Computed values

hexagonal VNb₂Ta₂N₅ (P6̄m2, #187); PET-OMat-S (machine-learned potential); elastic constant C44 179.7 GPa; Poisson's ratio (Hill) 0.232; speed of sound (longitudinal, polycrystalline) 7.600 km s⁻¹; transverse acoustic velocity v_T in polycrystalline form 4.490 km s⁻¹; Debye temperature derived from elastic moduli 674.5 K
Ga5PAs2Sb2 (R3m); DFT (PBEsol); heat of formation -0.20 eV/atom
cubic Zn₂TaMg (Fm3̄m, #225); HSE12 (remark: without LO-TO splitting); highest phonon wavenumber at q = 0 (without LO–TO splitting) 266 cm-1
Pd2Ga3 (P-3m1); r2SCAN meta-GGA; mass per unit volume 8.650 g cm⁻³; nearest-neighbor distance averaged over all atoms 2.536 Å; a-axis lattice constant 4.244 Å; unit cell dimension c 5.194 Å; average distance from the Ga site to the atoms in its nearest-neighbour shell 2.767 Å
rhombohedral InZnAsSe (R3m, #160); HSE06 hybrid DFT; calculated E_gap 0.97 eV
trigonal silicon phosphide (SiP) (P3̄m1, #164), +2% biaxial strain parallel to (0001), zero out-of-plane strain; HSE06+D3(BJ); calculated minimum vertical band gap 2.464 eV; vs observed: unstrained SiP (Cmc21): band gap = 1.71 eV
rhombohedral FeNaS₃ (R3̄, #148), +2% isotropic strain within the (0001) plane; HSE06 hybrid DFT; volume per atom 19.5 Å3/atom
cubic Ni₃Ta (Pm3̄m, #221); HSE12; calculated E_gap 0.00 eV
MgPtRhIn (F-43m); DFT (PBEsol) (remark: without LO-TO splitting); highest phonon wavenumber at q = 0 (without LO–TO splitting) 277 cm-1
L10 PdPt; PBEsol+DMFT; largest screened d-shell local moment in the paramagnetic phase 0.063 Bohr magnetons; maximum short-time (τ = 0) d-shell moment 0.797 Bohr magnetons; effective mass enhancement 1.053
akimotoite (MgSiO3) (R-3); N12-SX; calculated E_gap 8.71 eV; vs observed: MgSiO3 (enstatite, Pbca): band gap = 8.8 eV (300 K, normal-incidence specular reflectance)
Ca6SnSe2S6 (Fm-3m); mBEEF; hole effective mass m_h* harmonically averaged over directions 0.649 m_0
orthorhombic lanthanum gallate, -1.5% isotropic strain within the (001) plane; CHGNet 0.3.0+D3(BJ) (machine-learned potential); energy difference ΔE with respect to the unstrained lattice 3.728 meV per atom; average in-plane stress (tensile positive) -3.267 GPa
rhombohedral PbBrI (R3̄m, #166), under 3 GPa pressure; rVV10 (remark: without LO-TO splitting); highest phonon wavenumber at q = 0 (without LO–TO splitting) 152 cm-1
Ga4SnSb2Te (I-42m); r2SCAN meta-GGA; lowest zone-center optical phonon frequency (negative if imaginary) 54.91 cm-1
cubic NbW₃ (Pm3̄n, #223); MS-B86bl; calculated E_gap 0.00 eV